Simulation summary

Zr2Nb4C3N3 (P3m1)
functional: DFT-PBE
energy of formation: -1.0 eV/atom

SnSi4Ge5 (Cm)
functional: DFT-PBEsol
energy of formation: 0.0 eV/atom

WTa2S6 (Cm)
functional: r²SCAN+rVV10
density of states within about 0.2 eV of the Fermi level: 0.507 states/eV per atom

strontium oxide (P4/nmm)
functional: MACE-MPA-0 (machine-learned potential)
volume: 18 Å³/atom
experiment: SrO (Fm-3m): volume = 17.01 Å³/atom (diffraction)

AlB2-type VB2 (P6/mmm)
functional: PET-MAD-S 1.6 (machine-learned potential)
elastic constant C44: 215.6 GPa
Poisson's ratio (Hill average): 0.128
longitudinal speed of sound in a polycrystal: 10.39 km/s
transverse speed of sound in a polycrystal: 6.785 km/s
elastic Debye temperature: 1120 K
experiment: Debye temperature = 850 K (calorimetric, low-temperature specific heat)

PtPdGe2 (P21/m)
functional: DFT-PBEsol
lattice constant a: 5.732 Å
lattice constant b: 3.645 Å
lattice constant c: 6.133 Å
density: 11.58 g/cm³
mean distance to the nearest neighbour: 2.487 Å
β of the conventional cell: 90.12 °

rock salt lanthanum monosulfide
functional: PET-OMAD-S (machine-learned potential)
volume: 25 Å³/atom
experiment: volume = 24.24 Å³/atom (diffraction)

CsBrF (I4/mmm)
functional: DFT-PBEsol
lowest optical phonon at the zone centre (negative if imaginary): 35.38 cm⁻¹
mean electronic relative permittivity: 2.984
long-wavelength refractive index (mean over directions): 1.727
birefringence (extraordinary less ordinary index): 0.437

ordered PbS0.2Te0.8 (I4/mmm), +1.5% biaxial strain in the (001) plane
functional: GFN1-xTB (tight binding)
volume: 30 Å³/atom

Mg4Zn3O7 (R3m), +1% biaxial strain in the (0001) plane
functional: mBJ
computed smallest direct gap: 4.139 eV

Ti2HfSr3O9 (Cmmm), at 2 GPa
functional: DFT (LDA)
computed band gap: 2.2 eV

Ni3PtGe2Si2 (Pm)
functional: DFT-PBE
shortest distance from Si to its first shell of neighbours: 2.259 Å
longest distance from Si to its first shell of neighbours: 2.791 Å

L10 PdCo
functional: DFT-PBEsol
density of states within about 0.2 eV of the Fermi level: 1.206 states/eV per atom
mean Fermi velocity: 3.294 10⁵ m/s
spin polarisation near the Fermi level: -75.22 %
largest spin moment on one atom: 1.894 μB
experiment: PdCo (alloy, Fm-3m): ordered moment = 2 μB (for Co, neutron diffuse scattering)

Cr4Ir2O9F2 (C2/m)
functional: PBE+U
net moment: 0.6 μB/atom

PdPt2S3 (Cmc21)
functional: DFT-PBE
density: 8.934 g/cm³
mean distance to the nearest neighbour: 2.326 Å
lattice constant a: 3.593 Å
lattice constant b: 20.81 Å
lattice constant c: 5.895 Å
mean distance from the S site to its 6 nearest neighbours: 2.693 Å

PbSnSe2 (Pmm2), on the lattice of PbSnS2
functional: DFT-PBE
lowest optical phonon at the zone centre (negative if imaginary): 34.55 cm⁻¹

LaBiIn2O6 (P-3m1)
functional: PBE+D3
computed band gap: 1.5 eV

AlTaZrC (P-6m2)
functional: optB88-vdW
remark: doubtful: it includes the strain energy of another functional's geometry
energy of formation: -0.7 eV/atom

ordered CdS0.25Se0.25Te0.5 (Pm), at 0.5 GPa
functional: HSE06@PBE
computed smallest direct gap: 0.786 eV

ordered MoS0.5SeTe0.5 (P3m1), +1.5% biaxial strain in the (0001) plane, other dimensions held
functional: MACE-MPA-0+D3(BJ) (machine-learned potential)
energy relative to the unstrained cell: 5.190 meV/atom
mean in-plane stress, positive in tension: 2.573 GPa

Sn3SiGe2 (Imm2), +1% biaxial strain in the (001) plane
functional: DFT-r2SCAN
volume: 29 Å³/atom

arsenic telluride (C2/m)
functional: MACE-MPA-0+D3(BJ) (machine-learned potential)
shear modulus (Hill average): 15.56 GPa
Young's modulus (Hill average): 38.97 GPa
Poisson's ratio (Hill average): 0.252

MnCrGa2 (Fm-3m)
functional: MACE-MPA-0 (machine-learned potential)
bulk modulus: 92 GPa

AlGa2P2Sb (P3m1)
functional: DFT-PBEsol
shear modulus (Hill average): 38.46 GPa
Young's modulus (Hill average): 97.54 GPa
elastic constant C11: 125.4 GPa
elastic constant C12: 46.74 GPa
elastic constant C13: 35.41 GPa
elastic constant C33: 144.7 GPa

HfBaO2F2 (R3m)
functional: WC
volume: 14 Å³/atom

AlCoFe2 (P4/mmm)
functional: DFT-PBEsol
lattice constant a: 2.701 Å
density: 7.241 g/cm³
mean distance to the nearest neighbour: 2.437 Å

AgBaAs (P63/mmc), -3% biaxial strain in the (10-10) plane
functional: mBJ
computed smallest direct gap: 0.609 eV

CuAlAsCl (R3m), -1.2% biaxial strain in the (0001) plane
functional: DFT-PBEsol
hole mass (harmonic mean over directions): 0.316 m_e
energy relative to the unstrained cell: 2.557 meV/atom
mean in-plane stress, positive in tension: -1.522 GPa

ordered Zn1.5Cd0.5Sn0.5Si0.5O4 (R3m)
functional: DFT-PBE
remark: doubtful
hole mass (harmonic mean over directions): 2.138 m_e

LaSi2NbO8 (I-4m2)
functional: MACE-MPA-0+D3(BJ) (machine-learned potential)
bulk modulus: 175 GPa

SnVSb (Fddd)
functional: DFT-PBE
net moment: 0.0 μB/atom

Ta2CTe2, isolated sheet
functional: PET-MAD-S 1.6 (machine-learned potential)
mean in-plane Young's modulus of the sheet: 111.2 N/m